Calculated properties

1. niobium arsenide in I4<sub>1</sub>md: PBE bulk modulus B 163 GPa; vs lab value: bulk modulus = 180 GPa (tetragonal, high-pressure XRD)
2. ZrVF<sub>6</sub> in Fm-3m: LDA bulk modulus B 108 GPa
3. Hg<sub>3</sub>S<sub>2</sub>Se in I-4m2, in the Cd<sub>3</sub>S<sub>2</sub>Se lattice: PBEsol bulk modulus B 65 GPa
4. LiYAgP<sub>2</sub> in Pmmm: PET-MAD-S 1.6 (machine-learned potential) (remark: doubtful: it relaxed to a cell whose proportions differ from the given one's by over 8%) bulk modulus B 74 GPa